Calculated properties

At the PBE level, LaTiAl$_{2}$O$_{6}$ (lanthanum titanium aluminum oxide) in R32 (8 GPa) shows a net magnetization of 0.10 Bohr magnetons per atom. At the LDA+U level, EuHfP$_{2}$ (europium hafnium phosphide) in R-3m (1.5 GPa) shows a computed band gap of 0.00 eV. At the PBEsol level, InAl2N3 in Cm (+2% biaxial strain in the (010) plane) shows a volume per atom of 12.4 Å³/atom. At the PBEsol level, L11 CoPt in R-3m (uniaxial ε_[0001] = -4.5%, ε$_{⊥}$ = 0) shows a density of states N(E) averaged over approximately E$_{F}$ ± 0.2 eV of 1.067 states/eV per atom, an average Fermi velocity of 3.894 10⁵ m/s, a DOS spin polarization near E$_{F}$ of -60.40 %, a largest atomic spin magnetic moment of 1.782 μB and a uniaxial stress σ (positive in tension) of -23.55 GPa. Experiment gives unstrained CoPt (CuAuI type, P4/mmm) an ordered moment of 1.6 μB (for Co, atomically ordered). According to PBEsol, NbAl5 in R-3c has a density of states N(E) averaged over approximately E$_{F}$ ± 0.4 eV of 0.295 states/eV per atom. According to PBEsol, AuAlS$_{2}$ (gold aluminum sulfide) in P-3m1 (remark: doubtful: the gap is so narrow that the bands may be inverted) has a hole effective mass (harmonic mean over directions) of 0.585 m_e. According to PBE, TaNbSe$_{5}$ (tantalum niobium selenide) in Cm (under uniaxial strain of -3% in the [001] direction) has a largest Ta–ligand distance in the first coordination shell of 2.591 angstrom and a mean ε$_{trans}$ of 0.073 %. At the PET-OMAD-S (machine-learned potential) level, hexagonal lanthanum oxide (-3% equibiaxial strain in (0001)) (remark: doubtful: it relaxed to a cell whose proportions differ from the given one's by over 8%) shows a volume per atom of 15.6 Å³/atom. In the lab, unstrained La2O3 (Ia-3) shows a volume of 18.62 Å³/atom (diffraction). At the mBJ level, ordered Sc$_{0.5}$In$_{0.5}$N in R-3m shows a computed lowest direct bandgap of 3.694 eV. According to PBEsol, FeBiAsS in P4/nmm has a density of states N(E) averaged over approximately E$_{F}$ ± 0.2 eV of 0.564 states/eV per atom, a DOS spin polarization near E$_{F}$ of -40.12 % and a largest atomic spin magnetic moment of 2.224 μB. At the rigid-ion Morse (force field) level, zinc metasilicate ilmenite (4.5 GPa) shows a volume per atom of 8.9 Å³/atom. Measurements on ZnSiO3 (C2/c) at ambient pressure find a volume of 11.05 Å³/atom (diffraction). According to PBE, ordered ZnS$_{0.5}$Se$_{0.25}$Te$_{0.25}$ in P3m1 (remark: doubtful: the gap is so narrow that the bands may be inverted) has a CBM effective mass of 0.11 m_e. At the GW (G0W0@PBE) level, HfO2 in P42/nmc shows a computed band gap of 6.30 eV. As measured, HfO2 (phase not stated) has a band gap of 5.8 eV (approximate). At the PBE0@PBE level, Ge2SiN4 in P21/m (+2% uniaxial strain along [001]) shows a computed band gap of 4.74 eV. At the LDA level, B2 ScAg in Pm-3m shows an E$_{f}$ of -0.36 eV per atom. Experiment gives it a formation enthalpy of -52.5 kJ/mol. According to r²SCAN, ordered Mg$_{0.75}$Zn$_{0.25}$O in R-3m has a volume per atom of 9.4 Å³/atom. According to PBE, LuScO3 in P2/m has a crystallographic density D$_{x}$ of 7.397 g cm⁻³, an avg. NN distance r$_{NN}$ of 2.130 angstrom, a unit-cell parameter a of 5.721 angstrom, a b of 3.524 angstrom, a c-axis lattice parameter of 5.967 angstrom and a β (conventional cell) of 91.24 deg. At the WC level, SrLuAl$_{4}$Ge$_{4}$ (strontium lutetium aluminum germanide) in P2/m (+1.6% equibiaxial strain in (001)) shows a computed band gap of 0.00 eV. At the r2SCAN+rVV10 level, PbHg2SSe2 in P-3m1 shows a density of states N(E) averaged over approximately E$_{F}$ ± 0.2 eV of 0.140 states/eV per atom. According to WC, Zn2SeTe in P3m1 has a CBM effective mass of 0.06 m_e. According to PBEsol, Ta2CuAl in Pmmm has a volume per atom of 15.5 Å³/atom. At the HSE06@PBE level, ordered Hf$_{0.5}$Zr$_{0.5}$Ge$_{0.5}$Si$_{0.5}$O$_{4}$ in I-4 shows a computed band gap of 6.12 eV. At the HSE06 level, Zr$_{3}$Si$_{3}$N$_{8}$ in P-6 shows a computed band gap of 3.23 eV. According to PBE+D3(BJ), ordered HfS$_{1.75}$Se$_{0.25}$ in P3m1 (-2.25% equibiaxial strain in (0001)) (remark: doubtful) has an average electronic part of the relative permittivity of 10.56 and a static refractive index n(0) averaged over directions of 3.249. According to PBE, ordered Hf$_{0.5}$Ti$_{0.5}$Si in Cmmm has an E$_{f}$ of -0.47 eV per atom. According to PBE, CrWN$_{2}$ (chromium tungsten nitride) in P3m1 (P3m1 ordering, 6% unlike pairs) (remark: doubtful) has an energy relative to the P63/mmc ordering of 56.88 meV/atom. According to PBEsol, zinc-blende InAs in F-43m (-4.5% biaxial strain in the (001) plane) has a wavenumber of the lowest-lying optical phonon at the Brillouin zone centre (negative if imaginary) of 215.8 cm^-1. At the PBEsol level, Nb2AsP in Imm2 shows a crystallographic density D$_{x}$ of 7.414 g cm⁻³, an avg. NN distance r$_{NN}$ of 2.541 angstrom, a unit-cell parameter a of 3.355 angstrom, a b of 3.402 angstrom, a c-axis lattice parameter of 11.45 angstrom and a mean distance between the niobium site and the 6 closest atoms of 2.565 angstrom. At the LDA level, CaV$_{2}$As$_{2}$ (calcium vanadium arsenide) in P-3m1 shows a computed band gap of 0.00 eV. According to PBE, Pb$_{3}$ZrTi$_{2}$O$_{9}$ (lead zirconium titanium oxide) in Pmm2 (+2% equibiaxial strain in (001)) has a computed band gap of 2.15 eV. At the PBE level, VZrS$_{2}$Se$_{2}$ in P3m1 (remark: doubtful: it includes the strain energy of another functional's geometry) shows an E$_{f}$ of -1.07 eV per atom. According to PBE, gamma-brass Co$_{2}$Zn$_{11}$ (remark: doubtful) has a density of states N(E) averaged over approximately E$_{F}$ ± 0.4 eV of 0.411 states/eV per atom.